Simulation summary

| Compound | Symmetry | Functional | Result | experiment |
|---|---|---|---|---|
| (411) Ni6TlY12 surface | Im-3 | r2SCAN meta-GGA | surface energy 1.26 J/m² | - |
| (110) RuSi2 surface | Cmce | r2SCAN+rVV10 | work function 5.01 eV | - |
| B6O18ScSr6Y | R-3 | r2SCAN meta-GGA | volume 12.6 Å³ per atom | volume 12.62 Å³/atom (diffraction) |
| (111) AsErSeZn surface | P4/nmm | r2SCAN meta-GGA | work function 4.84 eV | - |